Computed values

Sr₂Bi₂O₄BrCl (space group Amm2, #38) was studied in HSE06@PBE, where its computed minimum direct energy gap equals 4.493 eV. InGaN₂ (space group P3m1, #156) was studied in GW (G0W0 from PBE), where its computed minimum direct energy gap equals 0.540 eV. When In0.5Ga0.5N (alloy, wurtzite, P63mc) is measured, the band gap is 1.75 eV (film, 295 K, optical absorption). Within PBE0, HfZr2TiO8 (space group P2/m) (-1% biaxial strain in the (001) plane) is found to have a computed minimum direct energy gap of 4.856 eV. β-silicon nitride ((101̄0) in-plane biaxial strain of -1%) was studied in HSE06@PBE, where its computed minimum direct energy gap equals 6.101 eV. Experiment gives unstrained Si3N4 (cubic spinel, Fd-3m) a band gap of 4.8 eV (powder, soft X-ray absorption and emission spectroscopy). Within HSEsol, HgCd3S3Te (space group Cm) (on the lattice of HgZn3S3Te) (remark: doubtful: a control may not isolate what it is meant to, or may not be quite as described) is found to have a computed minimum direct energy gap of 0.969 eV. ideal beta-cristobalite germania was studied in PBEsol, where its computed minimum direct energy gap equals 2.279 eV. In experiments on GeO2 (rutile, P42/mnm), the band gap is 4.68 eV. Within LDA, CdCl₂ (cadmium(II) chloride) (space group Pnnm, #58) (at the lattice parameters of CaCl₂) is found to have a computed minimum direct energy gap of 2.259 eV. Experimentally, unstrained CdCl2 (R-3m) has a band gap of 6.4 eV (single crystal, near-normal-incidence reflectance). Within HSE06@PBE, WMoTe4 (space group P-3m1) (-0.8% biaxial strain in the (0001) plane) is found to have a computed minimum direct energy gap of 1.528 eV.